Computed values

According to r²SCAN+rVV10, half-Heusler NbFeBi (F-43m) has a V/N of 18 Å3/atom.
At the PBEsol level, Gd2SiMoO8 (I-4) (+0.75% biaxial strain in the (001) plane) shows a V/N of 12 Å3/atom.
At the rigid-ion Morse (force field) level, rock-salt CaO (Fm-3m) shows a V/N of 14 Å3/atom. In experiments on it, the volume is 13.92 Å³/atom (298 K, diffraction).
According to PBEsol, AlBiInP (R3m) ((0001) biaxial strain, ε = -3%) has a V/N of 27 Å3/atom.
At the PET-OMAD-S (machine-learned potential) level, HfN3Nb2 (P4/mmm) (at 3 gigapascals) shows a V/N of 11 Å3/atom.
According to MACE-MPA-0 (machine-learned potential), NbNi2Sc (Pm) (ε_[001] = +3%, uniaxial) has a V/N of 15 Å3/atom.
At the PBEsol level, FeNa4O3 (Cc) (in the ferromagnetic phase) shows a V/N of 15 Å3/atom. As measured, FeNa4O3 (Cc) has a volume of 14.99 Å³/atom (diffraction).
According to PBEsol, LiPd7 (Fm-3m) has a V/N of 14 Å3/atom.
According to rigid-ion Morse (force field), B1 MgO ((001) biaxial strain, ε = +1.6%) has a V/N of 10 Å3/atom. In experiments on unstrained MgO (Fm-3m), the volume is 9.31 Å³/atom (296 K, diffraction).
At the SevenNet-l3i5 (machine-learned potential) level, Ba2CdHgO4 (P4/mmm) shows a V/N of 21 Å3/atom.
At the PBE level, Al4AsSb3 (R3m) shows a V/N of 29 Å3/atom.
At the PBE+D3(BJ) level, rhombohedral Sb2Se3 (R-3m) shows a V/N of 26 Å3/atom. Experiment gives Sb2Se3 (Pnma) a volume of 26.92 Å³/atom (diffraction).
At the PBEsol level, InSe (P6_3/mmc) shows a V/N of 25 Å3/atom.
According to rVV10, CGeSi2 (P-6m2) has a V/N of 22 Å3/atom.
According to PBE+U, EuInF5 (P212121) has a V/N of 16 Å3/atom.
At the LDA level, AlBe (P-6m2) (at 8 gigapascals) shows a V/N of 11 Å3/atom.
At the PBE level, O6SnSr2Ti (P4/mbm) shows a V/N of 13 Å3/atom.
According to MACE-MPA-0 (machine-learned potential), As2Pd (Pa-3) has a V/N of 19 Å3/atom. Measurements on it find a volume of 17.87 Å³/atom (diffraction).
According to SevenNet-0 (machine-learned potential), Co2Nb (Fd-3m) has a V/N of 13 Å3/atom. As measured, it has a volume of 12.95 Å³/atom (diffraction).
According to PBEsol, IrMnTi2 (P4/mmm) has a V/N of 14 Å3/atom.
According to PBE, CdSSnTe (R3m) has a V/N of 27 Å3/atom.
At the r2SCAN level, GeO8Si3 (P3) (at 1.5 gigapascals) shows a V/N of 16 Å3/atom.
According to vdW-DF, fcc W has a V/N of 17 Å3/atom. As measured, W (Im-3m) has a volume of 15.85 Å³/atom (298 K, diffraction).
At the PBEsol level, HgTe2Zn (R3m) ((0001) biaxial strain, ε = +1.2%) shows a V/N of 32 Å3/atom.